DFT results

At the PBEsol level, body-centered cubic metallic lead shows a density of states within about 0.2 eV of the Fermi level of 0.582 states/eV per atom and a mean Fermi velocity of 13.29 10⁵ m/s.
According to r2SCAN+D3(BJ), tetragonal Ag6 In1 Sn1 (space group #123) ((100) biaxial strain, ε = +2%) (remark: doubtful) has a density of states within about 0.2 eV of the Fermi level of 0.250 states/eV per atom.
At the PBE level, D03 triiron aluminide shows a density of states within about 0.2 eV of the Fermi level of 0.891 states/eV per atom, a mean Fermi velocity of 2.528 10⁵ m/s, a spin polarisation near the Fermi level of -50.64 % and a largest spin moment on one atom of 2.370 μB. Measurements on it find an ordered moment of 2.14 μB (D03, for Fe, the other Fe site, not Fe1).
According to r2SCAN+SOC, tetragonal B1 C2 Ge2 (space group #139) has a density of states within about 0.2 eV of the Fermi level of 0.150 states/eV per atom.
At the optB88-vdW level, cubic Pt3 Ti1 (space group #221) (fixed TiCo$_3$ cell) (remark: doubtful) shows a density of states within about 0.2 eV of the Fermi level of 0.422 states/eV per atom.
According to r²SCAN, trigonal Ag1 B2 C2 Li1 (space group #164) has a density of states within about 0.2 eV of the Fermi level of 0.057 states/eV per atom.
At the PBE level, HfAuGa (space group P-6m2) (+4.5% biaxial strain in the (0001) plane, other dimensions held) shows a density of states within about 0.2 eV of the Fermi level of 0.495 states/eV per atom, an energy relative to the unstrained cell of 69.71 meV/atom and a mean in-plane stress, positive in tension of 12.07 GPa.
At the PBE level, tetragonal Co2 Hf1 Si2 (space group #139) shows a density of states within about 0.2 eV of the Fermi level of 0.526 states/eV per atom, a Drude plasma energy (mean over directions) of 4.378 eV, a Drude plasma energy (in the basal plane) of 3.654 eV, a Drude plasma energy (along c) of 5.550 eV, a resistivity times mean free path, ρλ (mean over directions) of 12.38 10⁻¹⁶ Ω m² and a resistivity times mean free path, ρλ (in the basal plane) of 16.36 10⁻¹⁶ Ω m².
According to PBEsol, Cu6AlSn (space group Pmm2) (+3% uniaxial strain along [001]) has a density of states within about 0.2 eV of the Fermi level of 0.276 states/eV per atom, an energy relative to the unstrained cell of 4.325 meV/atom and a uniaxial stress, positive in tension of 3.431 GPa.
According to MS2, orthorhombic C4 Ta3 Zr1 (space group #65) (fixed Ta$_3$TiC$_4$ cell) has a density of states within about 0.2 eV of the Fermi level of 0.282 states/eV per atom.
At the LDA level, trigonal Ag2 Cd1 Ge1 O4 (space group #164) shows a density of states within about 0.2 eV of the Fermi level of 0.339 states/eV per atom.
According to LDA, orthorhombic vanadium(III) oxide chloride (VOCl) (space group #59) ((001) biaxial strain, ε$_∥$ = -2.4%, ε$_⊥$ = 0) has a density of states within about 0.2 eV of the Fermi level of 1.032 states/eV per atom, a spin polarisation near the Fermi level of 100 % and a largest spin moment on one atom of 1.788 μB. In experiments on VOCl (Pmmn), the ordered moment is 1.3 μB (for V, roughly, at 2 K, by neutron diffraction, on a powder).
At the PBEsol level, orthorhombic ordered In$_{0.5}$Ga$_{0.5}$Se$_{0.25}$Te$_{0.75}$ (space group #25) (strained +1.5% in shear between [001] and [100]) shows a density of states within about 0.2 eV of the Fermi level of 0.402 states/eV per atom, an energy relative to the unstrained cell of 0.542 meV/atom and a shear stress of 0.498 GPa.
At the r²SCAN level, CdGeAs2 (space group P3m1) (at 2 GPa) shows a density of states within about 0.2 eV of the Fermi level of 0.331 states/eV per atom and a mean Fermi velocity of 3.711 10⁵ m/s.
According to AM05, hexagonal Bi1 Cu6 Ga1 (space group #187) ((0001) biaxial strain, ε = -1%) has a density of states within about 0.2 eV of the Fermi level of 0.306 states/eV per atom.
According to PBEsol, AlB2-type NbB2 (space group P6/mmm) (at 2.5 GPa) has a density of states within about 0.2 eV of the Fermi level of 0.339 states/eV per atom and a mean Fermi velocity of 8.224 10⁵ m/s.
According to PBE, monoclinic Ag5 Cu1 Sn2 (space group #6) has a density of states within about 0.2 eV of the Fermi level of 0.276 states/eV per atom.
At the rVV10 level, CoGe (space group P-3m1) shows a density of states within about 0.2 eV of the Fermi level of 0.847 states/eV per atom, a spin polarisation near the Fermi level of -45.72 % and a largest spin moment on one atom of 1.785 μB.
According to PBEsol, hexagonal Ag1 Au2 Ge1 (space group #187) (remark: doubtful) has a density of states within about 0.2 eV of the Fermi level of 0.443 states/eV per atom.
According to LAK, tetragonal ordered Sn$_{0.5}$Ge$_{0.5}$As (space group #122) has a density of states within about 0.2 eV of the Fermi level of 0.217 states/eV per atom.
According to PBEsol, hexagonal N3 V1 Zr2 (space group #187) (fixed Nb$_2$VN$_3$ cell) has a density of states within about 0.2 eV of the Fermi level of 0.546 states/eV per atom.
According to PBEsol+D3(BJ), orthorhombic Au1 In4 (space group #68) has a density of states within about 0.2 eV of the Fermi level of 0.394 states/eV per atom.
According to PBE, L10 AuAg (space group P4/mmm) has a density of states within about 0.2 eV of the Fermi level of 0.295 states/eV per atom and a mean Fermi velocity of 12.13 10⁵ m/s.
At the PBEsol level, MgLi (space group R-3m) shows a density of states within about 0.2 eV of the Fermi level of 0.408 states/eV per atom and a mean Fermi velocity of 8.689 10⁵ m/s.
According to MS2, InGaNAs (space group R3m) has a density of states within about 0.2 eV of the Fermi level of 0.318 states/eV per atom.
According to r2SCAN+SOC, LiOsO3 (space group R-3c) (+3% biaxial strain in the (0001) plane) has a density of states within about 0.2 eV of the Fermi level of 0.439 states/eV per atom, an energy relative to the unstrained cell of 15.75 meV/atom and a mean in-plane stress, positive in tension of 8.377 GPa.
At the RPBE level, cubic Ge1 Li3 (space group #225) (remark: doubtful) shows a density of states within about 0.2 eV of the Fermi level of 0.344 states/eV per atom.
At the PBEsol level, CuScSn2O6 (space group Pmm2) (remark: doubtful) shows a density of states within about 0.2 eV of the Fermi level of 0.121 states/eV per atom.
According to SCAN, CuGaS2 (space group Pmn21) has a density of states within about 0.2 eV of the Fermi level of 0.021 states/eV per atom.
At the PBEsol level, rhombohedral C3 W4 (space group #166) shows a density of states within about 0.2 eV of the Fermi level of 0.507 states/eV per atom.
According to LDA, hexagonal N3 Ta2 V1 (space group #174) ((0001) biaxial strain, ε = -0.75%) (remark: doubtful) has a density of states within about 0.2 eV of the Fermi level of 0.184 states/eV per atom.
At the PBE level, orthorhombic Cu3 Rh1 (space group #65) ((001) biaxial strain, ε = -1.5%) shows a density of states within about 0.2 eV of the Fermi level of 0.735 states/eV per atom, a mean Fermi velocity of 3.838 10⁵ m/s and an energy relative to the unstrained cell of 4.583 meV/atom.